Q: What does PET-OMat-S (machine-learned potential) give for ordered Hf0.25Zr0.75O2 in I-42m (+1.5% uniaxial strain along [110], other dimensions held)?
A: The energy relative to the unstrained cell is 2.638 meV/atom and the uniaxial stress, positive in tension is 4.909 GPa.

Q: What does vdW-DF-C09 give for SrPbF4 in P4/nmm?
A: The calculated band gap is 3.90 eV.

Task: estimate the PBE result for CdB2ZrO6 in R-3 (-1% biaxial strain in the (0001) plane).
Answer: volume 11.2 Å³/atom

Task: estimate the MACE-MPA-0+D3(BJ) (machine-learned potential) result for Ba2TiPbO6 in Fm-3m.
Answer: volume 14.3 Å³/atom

Q: What does PBEsol+D3(BJ) give for Sb2S3 in C2/m (-1.5% uniaxial strain along [100])?
A: The calculated smallest direct gap is 0.812 eV.
Experiment gives unstrained Sb2S3 (Pnma) a smallest direct gap of 1.72 eV (single crystal, optical absorption).

Q: What does PBE give for ZrRuN2 in R-3m (-2% biaxial strain in the (0001) plane)?
A: The energy relative to the unstrained cell is 17.58 meV/atom and the mean in-plane stress, positive in tension is -13.32 GPa.

Q: What does LDA give for an isolated sheet of InTe?
A: The electron affinity is 3.94 eV.

Q: What does LDA give for Al4NbRu5 in P4/m (+3% shear strain between [110] and [001])?
A: The density of states within about 0.2 eV of the Fermi level is 0.571 states/eV per atom.

Q: What does PBEsol give for RuCo2Ni in P4/mmm?
A: The density of states within about 0.2 eV of the Fermi level is 1.398 states/eV per atom, the mean Fermi velocity is 2.890 10⁵ m/s, the spin polarisation near the Fermi level is 4.34 % and the largest spin moment on one atom is 1.201 μB.

Task: estimate the vdW-DF-C09 result for Ti2HfCN2 in Immm (at 8 GPa).
Answer: density of states within about 0.2 eV of the Fermi level 0.320 states/eV per atom

Q: What does rev-vdW-DF2 give for In2PI in R3m?
A: The hole mass (harmonic mean over directions) is 0.494 m_e.

Q: What does PBE give for AlY6Li in P-6m2?
A: The density is 4.153 g/cm³, the mean distance to the nearest neighbour is 3.326 Å, the lattice constant a is 6.962 Å, the lattice constant c is 5.405 Å and the mean distance from the Al site to its 12 nearest neighbours is 3.400 Å.

Q: What does PBE give for CaO (at 0.5 GPa)?
A: The volume is 14.0 Å³/atom.
Experimentally, CaO (Fm-3m) at ambient pressure has a volume of 13.94 Å³/atom (298 K, diffraction).

Q: What does LDA give for Tl2SbBi in P4/mmm?
A: The bulk modulus is 49 GPa.

Task: estimate the PET-OMAD-S (machine-learned potential) result for TaSi3C4 in Cm (remark: without LO-TO splitting).
Answer: top optical phonon 1094 cm-1

Q: What does RPBE give for IrCuAl6 in P-6m2?
A: The density of states within about 0.2 eV of the Fermi level is 0.339 states/eV per atom.

Task: estimate the AM05 result for B11 TiAg in P4/nmm.
Answer: density of states within about 0.2 eV of the Fermi level 0.597 states/eV per atom and mean Fermi velocity 3.784 10⁵ m/s

Q: What does PBE give for tetragonal LaOCl in P4/nmm (remark: without LO-TO splitting)?
A: The top optical phonon is 448 cm-1.

Task: estimate the PBE0@PBE result for cubic perovskite MgSnO3.
Answer: calculated band gap 2.99 eV
Experimentally, MgSnO3 (phase not stated) has an optical gap of 3.38 eV (film, direct allowed, spray-deposited from 1:1 Mg:Sn solution, annealed at 500 C, Tauc plot).

Task: estimate the MACE-MPA-0 (machine-learned potential) result for Sr2ZrRuO6 in P4/mmm (remark: not the ground state).
Answer: shear modulus (Hill average) 74.10 GPa, Young's modulus (Hill average) 191.9 GPa, elastic constant C11 279.4 GPa, elastic constant C12 92.02 GPa, elastic constant C13 90.90 GPa and elastic constant C33 299.2 GPa

Q: What does PBE give for BaSrZr2O6 in P4/mmm (-1.5% biaxial strain in the (001) plane)?
A: The hole mass (harmonic mean over directions) is 1.211 m_e.

Task: estimate the PET-MAD-S 1.6 (machine-learned potential) result for ordered Hf0.5Zr0.5N in P4/nmm (-1.2% biaxial strain in the (110) plane).
Answer: volume 11.7 Å³/atom

Q: What does MACE-MPA-0 (machine-learned potential) give for ZnAuGaO4 in R3m?
A: The volume is 12.3 Å³/atom.

Task: estimate the r2SCAN0 result for GeSb2Se2Te2 in R3m (remark: doubtful).
Answer: calculated smallest direct gap 0.469 eV

Task: estimate the HSEsol result for a sheet of CuI (+1.5% uniaxial strain in its plane, at right angles to a shortest lattice vector).
Answer: ionization energy 5.81 eV

Task: estimate the PBEsol result for VSi5C6 in P3m1 (no spin).
Answer: density of states within about 0.4 eV of the Fermi level 0.183 states/eV per atom and energy relative to the ferromagnetic start 8.21 meV per V atom

Q: What does r2SCAN give for ordered Hf0.5Ti0.5Si2 in F222?
A: The density of states within about 0.2 eV of the Fermi level is 0.315 states/eV per atom.

Task: estimate the LDA result for Ru2NiCu in Cm.
Answer: energy of formation 0.22 eV/atom

Q: What does PET-MAD-S 1.6 (machine-learned potential) give for TaCoAl10 in R-3?
A: The volume is 15.0 Å³/atom.

Task: estimate the SevenNet-0 (machine-learned potential) result for tetragonal BaTiO3 in P4mm (remark: without LO-TO splitting).
Answer: top optical phonon 600 cm-1
Experimentally, it has a highest zone-centre phonon of 520 cm⁻¹ (tetragonal perovskite, powder, 300 K, Raman spectroscopy).

Task: estimate the PBE+U result for Gd2Cu9Al in Cmmm.
Answer: net moment 0.00 μB/atom

Task: estimate the PBE+D3(BJ) result for HfSSe in P2/m (+3% biaxial strain in the (100) plane, other dimensions held).
Answer: calculated band gap 0.60 eV